Simulation summary

| Formula | Symmetry | Case | measured | Theory | Remark | Volume [Å³ per atom] |
|---|---|---|---|---|---|---|
| ScAlN2 | I41/amd | -4.5% biaxial strain in the (110) plane | - | HSE06 | - | 9 |
| Sn3Si4C3 | R3m | +1% biaxial strain in the (0001) plane | - | r2SCAN | - | 18 |
| rhombohedral ordered Mg<sub>0.5</sub>Hg<sub>0.5</sub>O | R-3m | - | - | r2SCAN+D3(BJ) | - | 13 |
| BaInSi2Ge | Imm2 | - | - | HSE06 | - | 24 |
| orthorhombic PdCu<sub>3</sub> | Pmm2 | - | PdCu3 (P4/mmm): volume = 12.50 Å³/atom (diffraction) | PET-MAD-S 1.6 (machine-learned potential) | - | 12 |
| Al3P2As | P3m1 | - | - | r2SCAN | - | 21 |
| tetragonal ordered Mg<sub>0.25</sub>Zn<sub>0.75</sub>S | P-4m2 | - | - | PET-OMAD-S (machine-learned potential) | - | 20 |
| BaCu2GeS4 | P3121 | - | BaCu2GeS4 (P31): volume = 21.65 Å³/atom (diffraction) | MACE-MPA-0 (machine-learned potential) | - | 22 |
| trigonal BAl<sub>2</sub>As<sub>3</sub> | P3m1 | - | - | PET-OMAD-S+D3(BJ) (machine-learned potential) | - | 19 |
| cubic TiNbAl<sub>2</sub> | Fm-3m | - | - | PBEsol | - | 16 |
| orthorhombic ZnSiN2 | Pna21 | - | - | r2SCAN | - | 10 |
| Sn3GeS8 | C2 | - | - | LDA | doubtful: it relaxed to a cell whose proportions differ from the given one's by over 8% | 24 |
| trigonal ordered Cs<sub>0.5</sub>Na<sub>0.5</sub>ZnP | P-3m1 | - | - | vdW-DF3-opt2 | - | 24 |
| tetragonal ordered PbSe<sub>0.5</sub>Te<sub>0.5</sub> | I-42d | - | - | HSE06 | - | 44 |
| trigonal ordered Sn<sub>0.25</sub>Si<sub>0.25</sub>Ge<sub>0.5</sub> | P3m1 | - | - | rev-vdW-DF2 | - | 26 |
| trigonal ordered ZnS<sub>0.5</sub>Te<sub>0.5</sub> | P3m1 | -1.2% biaxial strain in the (11-20) plane | - | r2SCAN | - | 24 |
| cubic ordered Mg<sub>0.5</sub>Zn<sub>0.5</sub>NaF<sub>3</sub> | Fm-3m | - | - | vdW-DF3-opt1 | - | 12 |
| Sc2SeTe | C2/m | - | - | SevenNet-l3i5 (machine-learned potential) | - | 23 |
| Ba2BeN2 | I4/mmm | -1.5% uniaxial strain along [100] | - | mBEEF | - | 20 |
| cubic Al<sub>4</sub>As<sub>3</sub>Bi | P-43m | - | - | PBEsol | - | 25 |
| L12 Ni<sub>3</sub>Co | Pm-3m | - | - | LAK | - | 11 |
| 3R-CuAlO<sub>2</sub> | - | - | volume = 10.04 Å³/atom (diffraction) | rVV10 | - | 10 |
| orthorhombic Ba<sub>2</sub>PdAuP<sub>2</sub> | Amm2 | - | - | r2SCAN | - | 25 |
| trigonal TlMgGaCl<sub>6</sub> | P312 | - | - | PBEsol | - | 27 |